Calculated properties

We ran r²SCAN+rVV10 on EuGeF₆ [R-3m] (remark: the magnetic order is undecided) and found that its largest atomic magnetic moment is 6.85 μB, its μ_0M_s is 0.83 T and its energy change from FM to the most stable non-FM ordering is 1 meV per magnetic atom. When Mg8Zr2As3Se7 [P-6m2] is calculated with DFT (LDA) (remark: the magnetic order is undecided), the largest atomic magnetic moment is 0.05 μB, the μ_0M_s is 0.01 T, the absolute value of the spin polarization at EF is 16 % and the energy change from FM to the most stable non-FM ordering is 1 meV per magnetic atom. We ran r²SCAN+rVV10 on RbFe2Br7 [C2] and found that its largest atomic magnetic moment is 3.72 μB, its μ_0M_s is 0.00 T and its energy change from FM to the most stable non-FM ordering is -45.6 meV per magnetic atom. We ran DFT (PBE) on Fe₃Co₄B [Cmcm] and found that its largest atomic magnetic moment is 2.62 μB, its μ_0M_s is 1.85 T, its absolute value of the spin polarization at EF is 49 % and its energy change from FM to the most stable non-FM ordering is 86 meV per magnetic atom. We ran r²SCAN+rVV10 on HfVF₈ [C2/c] (remark: the magnetic order is undecided) and found that its largest atomic magnetic moment is 0.75 μB, its μ_0M_s is 0.09 T and its energy change from FM to the most stable non-FM ordering is 0.0 meV per magnetic atom. We ran DFT (r2SCAN) on TlFeO₂ [Ima2] and found that its largest atomic magnetic moment is 3.51 μB, its μ_0M_s is 0.00 T and its energy change from FM to the most stable non-FM ordering is -435 meV per magnetic atom. When SrMnCr₂S₆ [C2/m] is calculated with DFT (PBE), the largest atomic magnetic moment is 2.74 μB, the μ_0M_s is 0.00 T and the energy change from FM to the most stable non-FM ordering is -27 meV per magnetic atom. When MgNi₃InSe₂ [R-3m] is calculated with DFT (r2SCAN), the largest atomic magnetic moment is 0.33 μB, the μ_0M_s is 0.00 T, the absolute value of the spin polarization at EF is 0.0 % and the energy change from FM to the most stable non-FM ordering is -7 meV per magnetic atom. We ran DFT (r2SCAN) on MnFeO₃ [R-3] and found that its largest atomic magnetic moment is 3.62 μB, its μ_0M_s is 0.24 T, its absolute value of the spin polarization at EF is 100 % and its energy change from FM to the most stable non-FM ordering is -218 meV per magnetic atom. When Ti2O2F [C2/c] is calculated with r²SCAN+U, the largest atomic magnetic moment is 0.97 μB, the μ_0M_s is 0.00 T and the energy change from FM to the most stable non-FM ordering is -47 meV per magnetic atom. When CsFeO₂ [P6₃mc] is calculated with r²SCAN+U, the largest atomic magnetic moment is 3.67 μB, the μ_0M_s is 0.00 T and the energy change from FM to the most stable non-FM ordering is -364 meV per magnetic atom. Measurements on CsFeO2 (Pbca) find an ordered moment of 3.9 μB (for Fe, neutron powder diffraction). When Cr2VO6 [Fdd2] is calculated with r²SCAN+U, the largest atomic magnetic moment is 2.11 μB, the μ_0M_s is 0.67 T, the absolute value of the spin polarization at EF is 100 % and the energy change from FM to the most stable non-FM ordering is 17 meV per magnetic atom.